DFT results

With r2SCAN+rVV10, we obtain for orthorhombic Ni<sub>23</sub>Ge<sub>6</sub>Se<sub>4</sub> (space group #21) a magnetic moment of 0.00 μB/atom. In the lab, TeO2 (alpha-TeO2 (paratellurite), P41212) shows a smallest direct gap of 3.79 eV (powder, diffuse reflectance spectroscopy). In the lab, TeO2 (amorphous) shows an optical gap of 3.44 eV. With HSE06 hybrid DFT, we obtain for orthorhombic TeO<sub>2</sub> (space group #19) a calculated least direct gap of 4.43 eV and a calculated band gap with spin-orbit coupling of 4.14 eV. With r2SCAN+U, we obtain for the (100) surface plane of Ni<sub>2</sub>SiO<sub>4</sub> spinel (remark: may be polar) a surface energy of 2.41 J/m2. With the study of a defect (r2SCAN, along one configuration coordinate), we obtain for a substitutional nitrogen impurity at the oxygen site in monoclinic Hf<sub>2</sub>O<sub>2</sub>SeS (space group #4) a room-temperature width of the acceptor's emission band of 0.41 eV and a defect's Huang-Rhys factor of 16.6. With r2SCAN meta-GGA, we obtain for the (210) surface plane of cubic Zr<sub>4</sub>Pt<sub>5</sub>Sn<sub>4</sub> (space group #215) (remark: perhaps lowered by a distortion) a surface energy of 1.59 J/m2. Calculations on Ag11CuV12F72 (space group P2/m) with HSE06 hybrid DFT yield a calculated band gap with spin-orbit coupling of 0.08 eV. Calculations on interstitial O in K16Mo7O29 (space group Pm) with r2SCAN meta-GGA yield a binding energy of one added O atom of 1.13 eV, a volume that one added O atom takes up of -1.6 Å³ and a change of the cell's net moment with one O atom added of 0.00 μB. Calculations on the (110) surface plane of orthorhombic Y<sub>2</sub>Cu<sub>2</sub>O<sub>5</sub> (space group #33) with r2SCAN+U+rVV10 yield an ionization potential of 4.46 eV. With HSE06 hybrid DFT, we obtain for rhombohedral Cs<sub>3</sub>Lu<sub>2</sub>Cl<sub>9</sub> (space group #167) a calculated least direct gap of 6.61 eV. With r2SCAN+rVV10, we obtain for YGaS2 (space group R-3m) a calculated band gap of 0.97 eV. With TASK, we obtain for orthorhombic AgScHfO<sub>4</sub> (space group #26) a calculated band gap of 3.79 eV. Calculations on hexagonal MgPtTeO<sub>6</sub> (space group #182) with r2SCAN meta-GGA yield a formation energy of -1.33 eV/atom. Calculations on tetragonal BaMg<sub>2</sub>Ga<sub>2</sub>N<sub>4</sub> (space group #83) with r2SCAN+rVV10 yield a shear modulus of 79 GPa and a Young's modulus of 198 GPa. Calculations on tetragonal Ba<sub>2</sub>Gd<sub>2</sub>Co<sub>6</sub>B<sub>6</sub>Br (space group #139) with r2SCAN meta-GGA (remark: the magnetic order is undecided) yield a magnetic moment of 0.00 μB/atom. With r2SCAN meta-GGA, we obtain for the (221) surface of γ′-Ni3Al (space group Pm-3m) a surface energy of 2.38 J/m2. Calculations on tetragonal Bi<sub>4</sub>PdO<sub>5</sub>(SO<sub>4</sub>)<sub>2</sub> (space group #81) with r2SCAN meta-GGA yield a density of 6.18 g/cm³, an energy above competing phases of 169 meV/atom and a cohesive energy of 4.02 eV/atom.